Q: What does r²SCAN give for SrIr3Ga2 [P6/mmm]?
A: The magnetic moment is 0.00 μB per atom.

Task: estimate the r²SCAN+rVV10 result for BaBiClO$_{2}$ [#115].
Answer: formation energy -2.28 eV atom⁻¹

Q: What does r²SCAN+rVV10 give for AuCl$_{3}$ [#14]?
A: The density ρ is 4.91 g cm⁻³, the formation energy with respect to competing phases is -87 meV per atom and the atomisation energy per atom is 2.39 eV atom⁻¹.
When it is measured, the density is 4.67 g/cm³.

Q: What does r²SCAN+rVV10 give for AgTeO3 [P21/m]?
A: The cell volume per atom is 13.6 Å³/atom.

Task: estimate the GGA-PBE result for Ba$_{4}$O$_{10}$Zr$_{3}$ [#139] (spin-paired calculation).
Answer: formation energy -3.20 eV atom⁻¹

Q: What does r²SCAN+U give for F$_{6}$FeHe$_{2}$Si [#139]?
A: The cell volume per atom is 10.7 Å³/atom.

Q: What does GGA-PBE give for AlB2 [P6/mmm]?
A: The density ρ is 3.13 g cm⁻³, the formation energy with respect to competing phases is 10 meV per atom, the atomisation energy per atom is 5.35 eV atom⁻¹ and the density of states at the Fermi energy is 0.13 per eV per atom.
Experimentally, AlB2 (P6/mmm) has a density of 3.19 g/cm³ (hexagonal, X-ray).

Task: estimate the evGW0 result for B$_{2}$Be$_{2}$O$_{5}$ [#4].
Answer: calculated bandgap 11.92 eV

Q: What does r²SCAN give for CoH$_{7}$Mn$_{2}$ [#166]?
A: The maximum local moment m$_{max}$ is 3.42 μ_B, the net magnetization is 0.00 T and the lowest energy among non-FM spin configurations, referenced to FM is -155 meV per magnetic atom.

Task: estimate the r²SCAN+rVV10 result for CoCs$_{2}$F$_{6}$Pd [#225].
Answer: magnetic moment 0.10 μB per atom

Task: estimate the r²SCAN result for Ni2CoGaSe4 [P1].
Answer: maximum local moment m$_{max}$ 2.18 μ_B, net magnetization 0.00 T and magnitude of the spin polarization at the Fermi level 100 %

Q: What does r²SCAN give for tetragonal H$_{2}$O$_{4}$PRb?
A: The cell volume per atom is 13.0 Å³/atom.
As measured, H2O4PRb (Fdd2) has a volume of 13.04 Å³/atom (diffraction).